First-principles data

Ga$_{4}$Ni$_{5}$Mn in P4/mmm was studied in PET-OMat-S (machine-learned potential), where its VRH shear modulus G equals 35.88 GPa, its E$_{VRH}$ equals 99.46 GPa, its stiffness matrix element C11 equals 153.5 GPa, its stiffness matrix element C12 equals 140.1 GPa, its stiffness matrix element C13 equals 139.3 GPa and its stiffness matrix element C33 equals 163.8 GPa. Within SevenNet-0 (machine-learned potential), In$_{3}$AgNiRh in Amm2 (-1% biaxial strain in the (001) plane) is found to have a total energy per atom referenced to zero strain of 1.357 meV per atom and a half-trace of the in-plane stress tensor (compression negative) of -1.239 GPa. AuAgBa$_{4}$O$_{6}$ in Cmcm was studied in DFT (r2SCAN), where its conduction-band effective mass equals 1.45 m₀. Co$_{7}$Cr in P4/mmm (-1.5% biaxial strain in the (001) plane) was studied in DFT (r2SCAN), where its electronic density of states near the Fermi level (within about 0.2 eV) equals 0.891 states/eV per atom, its electron spin polarization in an energy window around E$_{F}$ equals 3.57 % and its largest local spin magnetic moment μ$_{spin}$ equals 2.486 μB. Within HSE06+D3(BJ), VZr$_{3}$S$_{3}$Se$_{5}$ in P3m1 is found to have a calculated bandgap energy of 0.00 eV. Within DFT (PBEsol), InScZn$_{3}$Se$_{6}$ in R3 is found to have a harmonic average of the effective mass of holes over crystal directions of 0.461 m₀. Within DFT (PBEsol), AlZn$_{5}$Ag$_{2}$ in I4/mmm (started as I4/mmm) is found to have a formation energy from the elements of 0.00 eV/atom. Within DFT (PBEsol), CaSrNI in P6$_{3}$mc is found to have a formation energy from the elements of -1.30 eV/atom. Within DFT (r2SCAN), Sn$_{5}$MnV$_{2}$Si in C2 (+3.6% biaxial strain in the (001) plane) is found to have a lattice parameter a of 5.577 Å, a b of 9.443 Å, a cell length c of 6.982 Å, a crystal density of 7.031 g/cm^3, a mean distance to the closest neighbouring atom of 2.666 Å and a shortest bond length from Mn to its first coordination sphere of 2.473 Å. ZnRu$_{2}$CrN in P4/mmm was studied in SevenNet-0 (machine-learned potential), where its lowest ω$_{opt}$(Γ) (< 0 if imaginary) equals -174.4 cm-1. MoV$_{2}$Ge$_{2}$ in P4/mbm was studied in PET-OMAD-S (machine-learned potential), where its VRH shear modulus G equals 72.44 GPa, its E$_{VRH}$ equals 191.5 GPa, its stiffness matrix element C11 equals 254.6 GPa, its stiffness matrix element C12 equals 184.1 GPa, its stiffness matrix element C13 equals 131.2 GPa and its stiffness matrix element C33 equals 226.5 GPa. Within hybrid DFT (HSE06), PbGe$_{4}$S$_{2}$Te$_{3}$ in Cm (remark: doubtful) is found to have a calculated E$_{g}$^dir of 0.595 eV. AlGaInAs$_{3}$ in I4mm was studied in DFT (PBEsol), where its formation energy from the elements equals -0.09 eV/atom. AgSnBi2Te4 in P2/m was studied in PET-MAD-S 1.6 (machine-learned potential), where its formation energy from the elements equals -0.18 eV/atom. As measured, V3O5 (P2/c) has an ordered moment of 1.28 μB (for V, the largest among four V sites, at 1.5 K, by neutron diffraction, on a powder). Within GAM, oxyvanite (trivanadium pentoxide) (at 2.5 GPa) is found to have an electronic density of states near the Fermi level (within about 0.4 eV) of 0.619 states/eV per atom, an electron spin polarization in an energy window around E$_{F}$ of 99.79 % and a largest local spin magnetic moment μ$_{spin}$ of 1.819 μB. Within DFT (LDA), Li3BiS4 in I4/mmm (remark: doubtful: it includes the strain energy of another functional's geometry) is found to have a formation energy from the elements of -0.83 eV/atom.